{"formula": "TlCrO₂Cl₂", "sg": "Pmm2", "case": "ferromagnetic configuration", "xc": "GGA-PBEsol", "calculated band gap [eV]": 0.41}
{"formula": "VCrFe₄", "sg": "F4̄3m", "xc": "PET-OMat-S (machine-learned potential)", "isotropic aggregate V_P [km s⁻¹]": 5.785, "transverse wave speed c_T in a polycrystalline solid [km s⁻¹]": 3.405, "elastic Debye temperature θ_D [K]": 494.5}
{"formula": "CaFe4Sb12", "sg": "Im-3", "xc": "r²SCAN", "spin polarisation near the Fermi level [%]": -81.83, "largest atomic spin magnetic moment [Bohr magnetons]": 0.794}
{"formula": "IrRu₅", "sg": "Cmmm", "xc": "GGA-PBEsol", "mean atomic volume [Å3/atom]": 13.5}
{"formula": "RuPtAl2", "sg": "P4/mmm", "xc": "vdW-DF", "mean atomic volume [Å3/atom]": 14.5}
{"formula": "ZnPtF₆", "sg": "R3̄", "xc": "HISS", "hole effective mass (harmonic mean over directions) [m0]": 2.918}
{"formula": "GdGa2", "sg": "P6/mmm", "expt.": "volume = 21.30 Å³/atom (diffraction)", "xc": "GGA-PBEsol", "mean atomic volume [Å3/atom]": 20.6}
{"formula": "In₈Bi₂AsP₃", "sg": "Pm", "xc": "r²SCAN", "ΔH_f [eV atom⁻¹]": -0.09}
{"formula": "Li₂Ti₃VO₈", "sg": "P4₃32", "xc": "HSE", "remark": "not the ground state", "net magnetization [μ_B/atom]": 0.21}
{"formula": "GdAuAl₄Ge₂", "sg": "R3̄m", "xc": "HSE", "electronic density of states near the Fermi level (within about 0.2 eV) [states/eV per atom]": 0.167, "spin polarisation near the Fermi level [%]": 6.47, "largest atomic spin magnetic moment [Bohr magnetons]": 7.123}
{"formula": "In₃N₂As", "sg": "I4̄m2", "xc": "GGA-PBEsol", "second-order elastic constant C33 [GPa]": 109.3, "second-order elastic constant C44 [GPa]": 35.62, "ν_VRH": 0.373, "Vickers hardness (empirical model) [GPa]": 4.075, "isotropic aggregate V_P [km s⁻¹]": 4.531, "transverse wave speed c_T in a polycrystalline solid [km s⁻¹]": 2.038}
{"formula": "KAgMnCl₆", "sg": "P312", "xc": "MACE-MPA-0 (machine-learned potential)", "Hill-averaged shear modulus G_H [GPa]": 4.62, "E_VRH [GPa]": 12.17, "second-order elastic constant C11 [GPa]": 23.92, "second-order elastic constant C12 [GPa]": 13.83, "second-order elastic constant C13 [GPa]": 5.43, "second-order elastic constant C33 [GPa]": 12.67}